Q: What does GGA-PBEsol give for Ca2Ir2Al7Cd [P2/m, No. 10]?
A: The lowest q = 0 optical phonon frequency ν_opt (minus sign if imaginary) is 59.21 cm-1.

Task: estimate the TM result for Al5InP2As4 [P3m1, No. 156] (+1% uniaxial strain along [1-100]).
Answer: reciprocal of the direction-averaged inverse hole effective mass 0.314 m_e and σ_uniaxial (tensile > 0) 1.034 GPa

Task: estimate the HLE17 result for C8H2Cl4O4 [C2/m, No. 12] (at 4.5 GPa).
Answer: calculated energy gap 3.66 eV

Q: What does r²SCAN give for RhAg7 [Fm-3m, No. 225]?
A: The Debye temperature from elastic wave velocities is 229.3 K.

Task: estimate the r²SCAN result for Na2InH5 [P4/mmm, No. 123].
Answer: enthalpy of formation 0.04 eV per atom

Q: What does AM05 give for Sc4In3Te [Cmmm, No. 65]?
A: The density of states within about 0.2 eV of the Fermi energy is 0.700 states/eV per atom.

Task: estimate the vdW-DF2 result for CrB-type MnB.
Answer: density of states within about 0.2 eV of the Fermi energy 0.756 states/eV per atom, mean magnitude of the group velocity on the Fermi surface 2.360 10⁵ m/s, spin polarization near E_F 28.81 % and largest local magnetic moment (spin contribution) 1.551 Bohr magnetons

Q: What does HSEsol+SOC give for Nb2NiBi [P21/m, No. 11] (+1% biaxial strain in the (010) plane, other dimensions held)?
A: The calculated energy gap is 0.00 eV.

Q: What does HSE give for CaCoSb2 [P4/nmm, No. 129] (at 4 GPa)?
A: The density of states within about 0.2 eV of the Fermi energy is 0.242 states/eV per atom, the spin polarization near E_F is 31.85 % and the largest local magnetic moment (spin contribution) is 1.772 Bohr magnetons.

Task: estimate the GGA-PBEsol result for CuZn2P2O8 [P-1, No. 2] (-3.6% biaxial strain in the (100) plane).
Answer: net magnetization 0.08 μB per atom

Task: estimate the r²SCAN result for Cu4Ag2Al9 [C2/m, No. 12] (+1.5% uniaxial strain along [010]).
Answer: a 4.719 Å, unit-cell parameter b 13.58 Å, lattice constant c 6.917 Å, density 5.351 g/cc, mean NN distance 2.625 Å and shortest Cu–neighbor distance in the first coordination shell 2.574 Å

Task: estimate the GGA-PBEsol result for ordered Hf0.5Ti0.5VPd6 [I4/mmm, No. 139].
Answer: density of states within about 0.4 eV of the Fermi energy 0.689 states/eV per atom and largest local magnetic moment (spin contribution) 1.380 Bohr magnetons

Task: estimate the GGA-PBEsol result for CdCr2VO6 [R3, No. 146] (R3 order with 100% unlike pairs).
Answer: net magnetization 0.70 μB per atom

Q: What does HSE give for Mg2AlNbO6 [Fm-3m, No. 225]?
A: The density is 4.101 g/cc, the mean NN distance is 2.012 Å, the a is 7.538 Å and the average Mg-site bond length (12 nearest neighbors) is 2.666 Å.

Task: estimate the HSE result for BeCdSnPbP4 [I-4, No. 82].
Answer: calculated smallest valence-to-conduction band gap at the same k-point 0.852 eV

Task: estimate the SevenNet-l3i5 (machine-learned potential) result for Pd4Cu3Sn2 [C2/m] (+2% biaxial strain in the (100) plane).
Answer: atomic volume 15.7 Å3/atom

Q: What does MVS give for ZnAl4Sb4S [R3m, No. 160] (on the lattice of ZnAl4As4S)?
A: The calculated smallest valence-to-conduction band gap at the same k-point is 0.792 eV.

Task: estimate the mBEEF result for cubic Laves phase YCo2 (-0.8% biaxial strain in the (111) plane).
Answer: calculated energy gap 0.00 eV
As measured, unstrained YCo2 (Fd-3m) has a band gap of 0 eV (a metal, no gap).

Task: estimate the r²SCAN result for IrN2 [P21/c, No. 14].
Answer: atomic volume 9.3 Å3/atom

Q: What does AM05 give for Hf2Zr2C3O [R-3m, No. 166]?
A: The density of states within about 0.2 eV of the Fermi energy is 0.309 states/eV per atom.

Task: estimate the DFT-LDA result for Ir4Co5Ni [P-6m2, No. 187] (remark: doubtful: it includes the strain energy of another functional's geometry).
Answer: enthalpy of formation 0.11 eV per atom

Task: estimate the r²SCAN result for GeBi2S4 [I-4m2, No. 119].
Answer: a 5.591 Å, lattice constant c 11.02 Å, density 5.964 g/cc and mean NN distance 2.749 Å

Task: estimate the DFT-LDA result for VPtS3Se [Pm, No. 6].
Answer: net magnetization 0.15 μB per atom

Q: What does GGA-PBEsol give for Ga4C2SSe [I-4]?
A: The calculated energy gap is 1.41 eV.

Q: What does HSEsol give for MnSb [Cmcm]?
A: The largest local magnetic moment (spin contribution) is 3.825 Bohr magnetons.
Experimentally, MnSb (P63/mmc) has an ordered moment of 3.3 μB (powder, for Mn, 293 K, form factor extrapolated to H = 0, neutron diffraction).

Task: estimate the HSE06+D3 result for BiS2 [C2/m, No. 12].
Answer: atomic volume 27.6 Å3/atom

Q: What does TASK give for Ta3Cu5 [P4/mmm, No. 123] (+1.6% biaxial strain in the (001) plane)?
A: The density of states within about 0.2 eV of the Fermi energy is 0.836 states/eV per atom.

Task: estimate the r²SCAN result for Pt3Fe4 [R3, No. 146].
Answer: net magnetization 1.87 μB per atom

Q: What does TPSSh give for double perovskite Sr2AlTaO6 (-2% uniaxial strain along [110])?
A: The strong-absorption onset (α = 10 μm⁻¹) is 5.324 eV, the reflectance at 589 nm is 11.93 %, the n at 589 nm is 2.055, the extinction coefficient k at 589 nm is 0.000, the n at 193 nm is 1.952 and the extinction coefficient k at 193 nm is 1.434.

Task: estimate the rVV10 result for HfVPt2Se8 [P2/m] (spins alternating (010) planes).
Answer: net magnetization 0.00 μB per atom

Q: What does HSE06+D3 give for C51H33Cl3O4S4 [P1]?
A: The longest C–X distance (X = first-shell neighbor) is 1.537 Å.

Task: estimate the r²SCAN result for 1T-HfS2 [P-3m1, No. 164] (+2% uniaxial strain along [0001], other dimensions held).
Answer: reciprocal of the direction-averaged inverse hole effective mass 0.357 m_e